1. SiP2O7 [Pa-3]: r²SCAN0 lattice constant a 7.625 Å; vs experimental value: a = 7.48 Å (K6_1 type)
2. weissbergite (thallium antimony disulfide), on the r2SCAN+rVV10 structure: evGW0 calculated minimum direct band gap 2.27 eV; vs experimental value: smallest direct gap 1.69 eV (300 K, reflectivity)
3. Heusler Co2MnSi: r²SCAN0 volume 11.9 A^3/atom; vs experimental value: volume 11.09 Å³/atom (diffraction)
4. L21 Pd2ZrSn: SCAN E_f -0.80 eV per atom
5. C15 YIr2: PET-OMATPES (a learned potential that was trained on r²SCAN), at its own relaxed structure and not DFT's E_f -0.88 eV per atom; vs experimental value: formation enthalpy -178 kJ/mol, or -0.616 eV per atom (give or take 0.029, by direct-synthesis calorimetry)
6. Ruddlesden-Popper Ba3Zr2S7 [P42/mnm, no. 136], on the r2SCAN+rVV10 structure: CAM-B3LYP calculated energy band gap 4.28 eV; vs experimental value: band gap 1.28 eV (single crystal, 295 K, photoluminescence peak)
7. alpha-vanadium hemicarbide: r²SCAN+D4 longitudinal acoustic velocity (vL) 8.58 km/s, shear sound velocity 4.65 km/s, Debye temperature 699 K; vs experimental value: V2C (phase not stated): Debye temperature 490 K (calorimetric, low-temperature specific heat)
8. Pd2ZrGa [Fm-3m, no. 225]: rVV10 volume 17.2 A^3/atom
9. α-moly disilicide: r²SCANh G_iso 206 GPa, effective isotropic Young modulus Y 475 GPa, orientation-averaged Poisson's ratio 0.154, elastic stiffness constant C11 441 GPa, elastic stiffness constant C12 118 GPa, elastic stiffness constant C13 96.0 GPa; vs experimental value: shear modulus 166.5 GPa (tetragonal, sample density 6.041 g/cm3, about 97% dense), Young's modulus 421.69 GPa (293 K), Poisson's ratio 0.15 (single crystal, ultrasonic pulse echo at room temperature), C11 417 GPa, C12 104.2 GPa, C13 83.8 GPa
10. Pb7O4(BO3)Br3 [C2/c, no. 15], on the r2SCAN structure: CAM-B3LYP calculated minimum direct band gap 5.61 eV
11. La4InSbS9 [P41212, no. 92], on the r2SCAN structure: HSE calculated energy band gap 3.20 eV; vs experimental value: optical gap 2.07 eV
12. Nb2AlC MAX phase [P63/mmc]: RPBE (remark: without LO-TO splitting) ω_max(Γ) 623 1/cm
13. hcp cobalt metal [P63/mmc, no. 194]: r²SCAN cohesive energy 4.70 eV per atom; vs experimental value: cohesive energy 4.44 eV per atom (heat of atomization)
14. Ta2AlC MAX phase [P63/mmc, no. 194]: LAK volume 14.5 A^3/atom
15. KCu4AsS4 [P21, no. 4], on the r2SCAN structure: an optimally tuned hybrid with spin-orbit coupling calculated minimum direct band gap 2.52 eV
16. TiRh3 [Pm-3m]: rVV10 volume 14.6 A^3/atom; vs experimental value: volume 13.96 Å³/atom (diffraction)
17. orthorhombic yttrium trifluoride [Pnma, no. 62]: GGA-PBE E_f -4.12 eV per atom; vs experimental value: formation enthalpy -1718.8 kJ/mol, or -4.4535 eV/atom (298 K)
18. 1T-vanadium(IV) selenide: vdW-DF-cx elastic stiffness constant C33 43.7 GPa, elastic stiffness constant C44 20.2 GPa, elastic stiffness constant C66 57.8 GPa
19. paraguanajuatite (bismuth triselenide): GGA-PBE E_f -0.39 eV per atom; vs experimental value: formation enthalpy -139.6 kJ/mol (powder, 298 K, EMF of concentration cells)
20. HoPt3 [Pm-3m, no. 221]: GGA-PBE volume 17.3 A^3/atom; vs experimental value: volume 16.71 Å³/atom (diffraction)
21. chalcopyrite AgFeSe2 [I-42d, no. 122]: LAK E_f -0.39 eV per atom
22. L12 ZrRh3: vdW-DF-cx volume 15.0 A^3/atom; vs experimental value: volume 14.68 Å³/atom (diffraction)
23. spinel CuV2S4: HSE06+D3 lattice constant a 9.769 Å; vs experimental value: a = 9.824 Å (spinel)
24. Li2Mo2O5(SeO3)2 [Pmn21], on the r2SCAN structure: r²SCAN with spin-orbit coupling calculated energy band gap 2.68 eV
25. cadmium metasilicate [P21/c, no. 14]: r²SCAN calculated minimum direct band gap 3.36 eV; vs experimental value: band gap 5.1 eV (powder, 10 K, synchrotron UV-VUV luminescence excitation edge)
26. kagome Fe3Sn2 [R-3m]: revPBE volume 16.6 A^3/atom
27. cotunnite (lead dichloride) [Pnma, no. 62]: HSE06+D3 lattice constant a 7.538 Å, unit-cell parameter b 4.497 Å, c 9.012 Å; vs experimental value: a = 7.608, b = 4.525, c = 9.03 Å (on the paper's own axes)
28. beta-Ga2O3 [C2/m]: MS2 E_f -1.89 eV per atom; vs experimental value: formation enthalpy -1089 kJ/mol (298.15 K)
29. monoclinic diboron trisulfide: HSEsol calculated energy band gap 3.02 eV; vs experimental value: B2S3 (phase not stated): band gap 3.7 eV
30. orthorhombic europium manganite: LAK E_f -2.72 eV per atom
31. Na2Ti2Sb2O [I4/mmm]: vdW-DF3-opt2 E_f -1.15 eV per atom
32. NaAsS2 [P21/c, no. 14]: LDA E_f -0.62 eV per atom